1. C₆H₁₄N₄O₆ [P2₁/c], +1.5% biaxial strain in the (100) plane: DFT (LDA) (remark: doubtful) electron effective mass 7.45 electron masses
2. Ag2 Rb1 Se2 Tl1 [C2/m]: DFT-PBEsol (remark: doubtful: the gap is so narrow that the bands may be inverted) electron effective mass 0.09 electron masses
3. Ag1 Li1 Sc2 Se4 [Ima2]: DFT-HSE06 electron effective mass 0.64 electron masses
4. Bi1 S3 Sc1 Se2 Sn2 [Cm], +3.6% biaxial strain in the (001) plane: OFR2 electron effective mass 0.24 electron masses
5. Br6 Cs2 Na1 Sb1 [Fm-3m]: DFT-HSE06 electron effective mass 0.42 electron masses
6. C₃₀H₁₈ [P2₁/c], at 4 GPa: r2SCAN+D3(BJ) electron effective mass 1.48 electron masses
7. Sr4SnS5 [I4/m]: DFT-r2SCAN electron effective mass 0.26 electron masses
8. NaCN [Cc], at 0.5 GPa: DFT-r2SCAN electron effective mass 0.91 electron masses
9. Cl5 Sb1 [P2₁/c], at 4 GPa: r2SCAN+D4 (remark: doubtful) electron effective mass 2.14 electron masses
10. Bi2 K2 Li1 Rb3 [R-3m]: DFT-PBEsol (remark: doubtful: the gap is so narrow that the bands may be inverted) electron effective mass 0.07 electron masses
11. Al1 Bi1 O3 [C2/m], on the lattice of ScBiO3: mBJ electron effective mass 0.81 electron masses
12. Sr2Sc2O5 [P4/mmm], -3% uniaxial strain along [100]: DFT (LDA) electron effective mass 0.75 electron masses
13. wurtzite ZnTe, -2.4% biaxial strain in the (10-10) plane: DFT-PBEsol electron effective mass 0.19 electron masses; vs measured: unstrained ZnTe (F-43m): electron mass = 0.13 m_e
14. Ca5 P8 [C2/m], +1% biaxial strain in the (001) plane: DFT (LDA) electron effective mass 0.50 electron masses
15. C₆H₉N₅Pd [P-1], at 8 GPa: r2SCAN+D3(BJ) (remark: doubtful) electron effective mass 3.82 electron masses
16. Hf2ZrGeO8 [P-42m]: DFT-r2SCAN electron effective mass 1.65 electron masses
17. S1 Se1 Te4 Zn6 [Cm]: DFT-PBEsol electron effective mass 0.19 electron masses
18. Cd1 S4 Sc2 [R-3m]: vdW-DF-C09 electron effective mass 0.83 electron masses
19. Br2 Hf1 I4 In2 [C2/m]: DFT-PBEsol (remark: doubtful) electron effective mass 0.91 electron masses
20. Cd1 K1 Se4 Sn1 Tl1 [I222]: revTPSS electron effective mass 0.46 electron masses
21. Mg1 O5 V2 [Cmcm], +2.4% uniaxial strain along [001]: DFT-PBEsol (remark: doubtful) electron effective mass 2.20 electron masses
22. AgC6F5 [Cmcm], +1.12% shear strain between [001] and [100]: HSE06+D3 electron effective mass 1.47 electron masses
23. Cu1 La3 Se7 Si1 [P6₃]: DFT-PBEsol electron effective mass 0.67 electron masses
24. C₄H₂N₁₀O₇ [Pc], at 1.5 GPa: rVV10 (remark: doubtful) electron effective mass 5.34 electron masses